First-principles data

We ran DFT (r2SCAN) on a (110) film of Cs2Rh2NiS4 (thickness t ≈ 8 Å (ordered-cell indices), O substitution at the outermost S sites) (remark: doubtful) and found that its work function is 2.43 eV.

When a neutral zinc-on-magnesium antisite (site 2 of 2) in Mg2Zn4S5Se (Cm, no. 8) (36-atom cell, μi = μi(pure element)) is calculated with hybrid DFT (HSE06), the formation energy is 1.22 eV.

When a neutral Si vacancy (9-fold site) in MgScPt4Si2 (Amm2) (24-atom cell, from the pure elements) is calculated with mBEEF (remark: doubtful: it includes the strain energy of another functional's geometry), the formation energy is 2.36 eV.

When the (10-10) surface of VNiGa (P63/mmc) (10.7 Å film) is calculated with DFT (PBEsol), the work function is 5.12 eV.

When a neutral Sc-on-Na antisite (site 2 of 2) in Na2LiScCl6 (R3) (40-atom cell) is calculated with DFT (r2SCAN), the net magnetic moment of the simulation cell (spin only) is 2 μ_B and the maximum local spin moment is 0.516 μ_B.

When RuCoAl (Cmcm, no. 63) is calculated with PET-OMat-S (machine-learned potential) (remark: without LO-TO splitting), the highest Γ-point phonon frequency is 397 cm^-1.

When Mg2HfO4 (C2/m) is calculated with MACE-MPA-0 (machine-learned potential), the volume is 13.2 Å^3/atom.

We ran r²SCAN+D3(BJ) on a sheet of ordered In0.5Ga0.5Se (P3m1, no. 156) (1L) and found that its cleavage energy is 0.25 J/m^2.

We ran TASK on a neutral missing nitrogen atom (site 3 of 7) in InGa4Al2N7 (Cm, no. 8) (42 atoms per supercell) (remark: doubtful) and found that its net magnetic moment of the simulation cell (spin only) is 1 μ_B.

Experimentally, undoped Cu3V2O8 (P-1) has a band gap of 2.18 eV (powder, diffuse reflectance). We ran DFT (r2SCAN) on a chromium-on-copper substitution (4-fold site) in α-Cu3V2O8 (P-1, no. 2) (sublattice concentration 1/6) (remark: doubtful: the moment doesn't fit the electron count, so bands are partly filled on this k-mesh) and found that its computed maximum bandgap in the neighbourhood of the Fermi energy is 0.712 eV and its computed energy gap between occupied and unoccupied states is 0.061 eV.

When Ca4Zn2N2BiSb (I4/mmm, no. 139) is calculated with sX-LDA (remark: doubtful: it includes the strain energy of another functional's geometry), the mixing energy relative to Ca2ZnNSb and Ca2ZnNBi in the P4/mmm structure is 1.733 meV atom⁻¹.

We ran DFT (r2SCAN) on the (110) surface plane of Ca2LaNi (P4mm, no. 99) (t_film = 5.0 Å) and found that its average nearest-neighbor distance ⟨dNN⟩ is 2.839 Å, its film thickness t from the outermost nuclear positions is 2.706 Å and its minimum nearest-neighbour distance is 2.466 Å.